Simulation summary

Formula  Space group  System  Theory  Remark  Result  experiment
(10-1) Ca2 Mg1 O6 Te1 surface  P-1, no. 2  -  DFT (r2SCAN)  -  surface energy 1.00 J/m²  -
GeS2  P-3c1  -  r2SCAN+D4  -  volume 20.9 Å³ per atom  GeS2 (I-42d): volume 22.88 Å³/atom (diffraction)
Ba1 O9 Si4  Pbcm, no. 57  -  hybrid DFT (HSE06)  -  calculated band gap 6.67 eV  -
Cu16 Hg8 Po1 Si7 Te32  P-42m, no. 111  -  DFT (r2SCAN)  -  net moment 0.00 μB per atom  -
Cu7 Mn4 O10 S6 Sr6  Cmm2, no. 35  -  hybrid DFT (HSE06)  -  calculated band gap 0.00 eV  -
N3 Y2 Zr1  P-3m1, no. 164  -  DFT (r2SCAN)  -  density 6.33 g/cm³; energy above competing phases 6 meV/atom; cohesive energy 6.68 eV/atom; states at Fermi level 0.18 per eV per atom  -
Pt4Cu3  P63/mmc  (0001) surface  DFT (r2SCAN)  -  work function 5.69 eV  -
(100) Cd2 Hf2 Na1 S8 Sc1 surface  P222_1, no. 17  -  r2SCAN+rVV10  may be polar  surface energy 0.67 J/m²  -
ordered ZnBeSe1.5S0.5  C2, no. 5  -  a search for surface states (r2SCAN)  may differ on a face or cut of like energy  calculated reach of empty surface states into the gap 0.13 eV; calculated reach of filled surface states into the gap 0.00 eV; calculated part of the gap that surface states fill 0.13 eV  -
Cu3VTe3Se  R3m  -  DFT (r2SCAN)  -  calculated band gap 0.65 eV  -
Al3 C3 Sc1  P6_3/mmc, no. 194  -  DFT (r2SCAN)  -  shear modulus 150 GPa; Young's modulus 352 GPa  -
Fe1 O14 P4 Ru1 Zn2  P-1, no. 2  -  r2SCAN+D4  -  shear modulus 56 GPa; Young's modulus 148 GPa  -